Computed values

CF₅NS₂ (space group #2) by r2SCAN+D3(BJ) -> volume 14 Å³ per atom [measured: volume = 15.72 Å³/atom (diffraction)]
In3Ga3PAs5 (space group R3), +0.5% uniaxial strain along [0001] by DFT-r2SCAN -> volume 25 Å³ per atom
Ca₂ZnSb₂ (space group #12), +1% isotropic strain within the (010) plane by DFT-PBEsol -> volume 27 Å³ per atom
Cd5ZnSe5Te (space group Pmm2) by DFT (LDA) -> volume 27 Å³ per atom
La₃Cu₂Sn₄ (space group #12), +1% isotropic strain within the (100) plane by DFT-r2SCAN -> volume 27 Å³ per atom
Mg₆Si₂NF (space group #225), +0.8% isotropic strain within the (111) plane by DFT-HSE06 -> volume 16 Å³ per atom
Ni₂AuIn (space group #131) by DFT-PBEsol -> volume 14 Å³ per atom
AlLuO₃ (space group #167) by SCAN -> volume 13 Å³ per atom